Calculated properties

| formula | space group | method | remark | theoretical band gap [eV] | lab value |
|---|---|---|---|---|---|
| PtNaH | #123 | r²SCAN | - | 0.00 | - |
| Ba2TeI2 | #166 | HSE06 | - | 3.42 | - |
| ordered Ga0.5Al1.5O3 | #146 | DD-r²SCANH with spin-orbit coupling | - | 8.65 | Ga0.5Al1.5O3 (alloy, R-3c): band gap = 7.88 eV (film, XPS energy-loss onset) |
| CdNa2O2 | #139 | DD-r²SCANH with spin-orbit coupling | - | 3.89 | - |
| Ag4PO4I | #11 | r²SCAN | - | 1.01 | - |
| Zr2Te5 | #25 | r²SCAN+D4 | - | 0.00 | - |
| Na3BP2 | P21/c | HSE06 | - | 2.67 | - |
| TlPtZrLi | #216 | HSE06 | - | 1.31 | - |
| wurtz-stannite CdLi2SiS4 | - | an optimally tuned hybrid with spin-orbit coupling | - | 4.83 | band gap = 3.76 eV (orthorhombic) |
| As4S4 | #15 | r²SCAN+D4 | - | 1.93 | As4S4 (realgar, P21/c): band gap = 2.5 eV |
| RbH2PO3 | #1 | HSE06 | - | 7.39 | - |
| PbSO4 | P3221 | HSE06 | - | 6.04 | - |
| CuSm2Li2As3 | #186 | HSE06 | 4f levels left out | 0.24 | - |
| HgSrO2 | #194 | HSE06 | - | 4.03 | - |
| Bi3YLa2Te2 | #139 | r²SCAN | - | 0.00 | - |
| MgGeP2 | I-42d | r²SCAN | - | 1.73 | MgGeP2 (sphalerite, F-43m): band gap = 2.0 eV |
| SnCaF5 | #2 | r²SCAN+rVV10 | - | 3.34 | - |
| GaDy3O6 | #36 | HSE06 | 4f levels left out | 5.33 | - |
| BiLaTe | #129 | HSE06 | - | 0.00 | - |
| AlNaSe2 | #43 | r²SCAN+rVV10 | - | 3.27 | - |
| MnBiS2Br | #12 | HSE06 | - | 2.48 | - |
| CsGeSbCl6 | #160 | r²SCAN+rVV10 | - | 1.86 | - |
| CaH2 | #225 | HSE06 | - | 1.08 | - |
| CrW2B4 | #71 | r²SCAN | - | 0.00 | - |